First-principles data

| crystal | symmetry | case | functional | cell volume per atom [Å³ per atom] | lab value |
|---|---|---|---|---|---|
| HfTi3N4 | P4/mmm | - | PBEsol | 10 | - |
| zinc-blende boron monoarsenide | - | +2.25% biaxial strain in the (001) plane | PET-OMAD-S (machine-learned potential) | 14 | unstrained BAs (F-43m): volume = 13.63 Å³/atom (diffraction) |
| O3-NaScO$_{2}$ | - | - | PBEsol | 12 | volume = 11.77 Å³/atom (diffraction) |
| D022 titanium trialuminide | - | - | PBE | 16 | - |
| body-centered cubic elemental lithium | - | at 0.5 GPa | PBEsol | 20 | Li (Im-3m) at ambient pressure: volume = 21.05 Å³/atom (20 K, diffraction) |
| NaInO2 | R-3m | +3.6% biaxial strain in the (0001) plane | PBEsol | 13 | - |
| rhombohedral aluminum trihydride | No. 167 | +1% biaxial strain in the (10-10) plane | r²SCAN | 8 | unstrained AlH3 (Pnnm): volume = 9.52 Å³/atom (293 K, diffraction) |
| monoclinic Mg$_{6}$Bi$_{3}$Sb | No. 8 | - | PBE | 28 | - |
| NaCl-type strontium monosulfide | - | -1% uniaxial strain along [001] | optB86b-vdW | 27 | unstrained SrS (Fm-3m): volume = 27.27 Å³/atom (diffraction) |
| sinoite (disilicon dinitride oxide) | - | +2% uniaxial strain along [010] | PET-OMat-S (machine-learned potential) | 12 | unstrained Si2N2O (Cmc21): volume = 11.70 Å³/atom (diffraction) |
| trigonal CaZn$_{2}$Sb$_{2}$ | No. 164 | - | r²SCAN | 25 | volume = 25.50 Å³/atom (diffraction) |
| rorisite (CaFCl) | P4/nmm | - | LDA | 16 | volume = 17.23 Å³/atom (diffraction) |
| BaGe | Cmcm | - | PBEsol | 32 | volume = 32.45 Å³/atom (diffraction) |
| tetragonal KLiTe | No. 129 | +2% uniaxial strain along [001] | PBEsol | 29 | unstrained KLiTe (P4/nmm): volume = 30.12 Å³/atom (diffraction) |
| alpha-MoB2 | P6/mmm | - | PBE | 9 | volume = 8.27 Å³/atom (diffraction) |
| tetragonal GaBSb$_{2}$ | No. 115 | - | PBEsol | 23 | - |